Calculated properties

NiAgS2 [R-3m] was studied in r²SCAN, where its ε2 at 3 eV excluding the intraband (Drude) term equals 7.8 and its ε2 at 5 eV excluding the intraband (Drude) term equals 6.4.

Within r2SCAN+rVV10, ZrScY2Sb4 [P2/m] is found to have a density of states at the Fermi energy including spin-orbit interaction of 0.30 per eV per atom.

BiPd2Sb [Pbcm] was studied in r²SCAN, where its Pd 4d PDOS per atom integrated over occupied states equals 9.3, its Pd 4d-band center vs. EF (occupied states) equals -3.37 eV, its Bi 6s PDOS per atom integrated over occupied states equals 1.8, its Bi 6s-band center vs. EF (occupied states) equals -11.06 eV, its Bi 6p PDOS per atom integrated over occupied states equals 3.1 and its Bi 6p-band center vs. EF (occupied states) equals -3.27 eV.

Within r²SCAN, ordered Hf2.5Zr0.5Fe2 [P4/mmm] is found to have a largest sphere-integrated spin magnetic moment of 1.25 Bohr magnetons.

Within HSE, InPS4 [P2_1/c] is found to have a calculated min. direct gap of 2.89 eV and a calculated Eg (with SOC) of 2.90 eV. When InPS4 (I-4) is measured, the band gap is 3.44 eV.

Within r2SCAN+rVV10, Bi4Ti3Sr [Fmmm] is found to have a V/N of 25 Å^3/atom.

Within r²SCAN, Au4Cu3Ti [Pmma] is found to have a Ti 3d partial density of states at the Fermi level per eV per Ti atom of 1.90, a Cu 3d partial density of states at the Fermi level per eV per Cu atom of 0.088 and an Au 5d partial density of states at the Fermi level per eV per Au atom of 0.11.

Mg2Rh5GaSi2 [P4/mbm] was studied in r²SCAN, where its absorption cross section per unit volume of a small sphere in water from 400 to 700 nm equals 19 μm²/μm³ and its absorption cross section per unit volume of a small sphere in water from 700 to 1350 nm equals 5.5 μm²/μm³.

Within r²SCAN, Zn2Au6Ag [C2/m] is found to have an ε2 at 3 eV excluding the intraband (Drude) term of 7.6 and an ε2 at 5 eV excluding the intraband (Drude) term of 4.3.

BiInPt2Hf2 [I-42d] was studied in r²SCAN, where its pressure coefficient of the band gap dE_g/dP equals 10.2 meV/GPa, its calculated V(dE_g/dV) equals -1.42 eV, its calculated volume deformation potential of the minimum direct band gap equals -1.42 eV and its B equals 138 GPa.

Within r2SCAN+rVV10, GaZnBa3 [Cmcm] is found to have a mean Bader basin volume V_Bader of Ba of 37.2 Å³, a mean Bader basin volume V_Bader of Zn of 38.6 Å³ and a mean Bader basin volume V_Bader of Ga of 43.1 Å³.

Within r²SCAN, Y2InAl [P4/mmm] is found to have a ΔEf of -0.5 eV/atom.

Within r²SCAN, Sr2CuGeSi2 [Fmmm] is found to have a mean net atomic charge of Sr from Bader analysis of 1.38 e, a mean net atomic charge of Cu from Bader analysis of -0.47 e, a mean net atomic charge of Ge from Bader analysis of -0.99 e and a mean net atomic charge of Si from Bader analysis of -0.65 e.

Within r2SCAN+U, TlPuO5As [C2/c] is found to have a magnetic moment of 0.5 μ_B/atom.

FeNbGe2 [P4/nmm] was studied in r²SCAN, where its d(log moment)/d(log volume) equals 0.44 and its B equals 154 GPa.

Within r²SCAN, TaNbWRu [F-43m] is found to have a V/N of 16 Å^3/atom.

Within r²SCAN, Al19Ni5Gd3 [Cmcm] is found to have a mean net atomic charge of Gd from Bader analysis of 1.26 e, a mean net atomic charge of Ni from Bader analysis of -3.75 e and a mean net atomic charge of Al from Bader analysis of 0.79 e.

Within r²SCAN, Ga3Pd2Li3 [R3m] is found to have a bandwidth of hyperbolic dispersion of 0.00 eV and a mean imaginary dielectric constant ε₂ due to interband transitions at wavelengths of 800 to 2500 nm of 33.

ordered ZnSe0.5S0.5 [P3m1] was studied in r²SCAN, where its energy separation between the two highest valence bands equals 0.00 eV.

FrHgCmSe3 [Cmcm] was studied in r2SCAN+rVV10, where its electron density-of-states effective mass equals 0.27 m₀, its Nc at room temperature equals 3.5e+18 cm⁻³, its gap to the next-higher conduction band in the same spin channel equals 0.72 eV, its hole effective mass equals 0.98 m₀, its density of states effective mass of holes equals 1.4 m₀ and its VB effective density of states at room temperature equals 4.3e+19 cm⁻³.

Pt2Ni3Mo [C2/m] was studied in r²SCAN, where its density of states at the Fermi energy including spin-orbit interaction equals 0.92 per eV per atom.

Within r²SCAN, IrSbSe [P21/c] is found to have a Se 4p PDOS per atom integrated over occupied states of 4.4 and a mean energy of the filled selenium 4p states measured from the valence band edge of -4.34 eV.

AlK2F5 [P4/mmm] was studied in r²SCAN, where its second-order elastic constant C11 equals 53.9 GPa, its second-order elastic constant C12 equals 5.4 GPa, its second-order elastic constant C13 equals 17.8 GPa, its second-order elastic constant C33 equals 119 GPa, its second-order elastic constant C44 equals 15.9 GPa and its second-order elastic constant C66 equals 8.4 GPa.

UBaBr6 [Cc] was studied in r2SCAN+rVV10, where its Ba 5p PDOS per atom integrated over occupied states equals 6.0, its mean energy of the filled barium 5p states measured from the valence band edge equals -12.62 eV, its U 6d PDOS per atom integrated over occupied states equals 2.2, its U 5f PDOS per atom integrated over occupied states equals 2.8, its mean energy of the filled uranium 5f states measured from the valence band edge equals -0.72 eV and its Br 4p PDOS per atom integrated over occupied states equals 5.4.